Calculated properties

As measured, Si (Fd-3m) has a volume of 20.02 Å³/atom (298 K, diffraction). SCC-DFTB (tight binding) predicts that Si-II has a V/N of 16.6 Å3/atom.
RPBE predicts that the (100) facet of Ti2Mo2CN [I-4m2, No. 119] (8.5 Å film) (remark: doubtful: it includes the strain energy of another functional's geometry) has a surface energy σ of 1.81 J m⁻².
TPSS predicts that Zr2VRe3 [P6_3/mmc, No. 194] has a N(E) within ~0.4 eV of EF of 0.819 states/eV per atom.
r2SCAN predicts that the (11-20) surface of MoP [P63/mmc] (4.8 Å film) has a WF of 4.47 eV.
SevenNet-l3i5 (machine-learned potential) predicts that the (001) surface of Ni3Bi4 [C2/m] (5.5 Å film) has a surface energy σ of 0.14 J m⁻².
When bulk HfO2 (phase not stated) is measured, the smallest direct gap is 5.9 eV. HSE06@PBE predicts that the (100) facet of tetragonal HfO2 (7.1 Å film) has a calculated lowest direct bandgap of 5.553 eV.
PBEsol gives the (110) facet of ordered NiGe0.5Si0.5 [Pmm2, No. 25] (6.8 Å film) a surface energy σ of 1.03 J m⁻².
WC gives the (11-20) facet of ordered Mg0.2Cd0.8Se0.6Te0.4 [R3m, No. 160] (6.6 Å film) a calculated electronic band gap of 1.80 eV.
PBE predicts that a neutral missing tungsten atom (next to 2 Ge and 8 Si) in W3Ge2Si4 [Fmm2, No. 42] (27-atom cell) has a N(E) within ~0.4 eV of EF of 0.197 states/eV per atom.
r2SCAN predicts that Y2Sc2Si3 [P-6m2, No. 187] (remark: doubtful) has a N(E) within ~0.2 eV of EF of 0.460 states/eV per atom.
PET-OMAD-S (machine-learned potential) predicts that HfWO4 [Cmmm, No. 65] has a lowest zone-centre optic mode frequency (negative when imaginary) of -43.13 cm-1.
PBEsol predicts that MgCu2-type SrAl2 [Fd-3m, No. 227] (remark: doubtful: the average over energy may be far from the value at the Fermi level itself, and can even change the other way) has a N(E) within ~0.4 eV of EF of 0.548 states/eV per atom.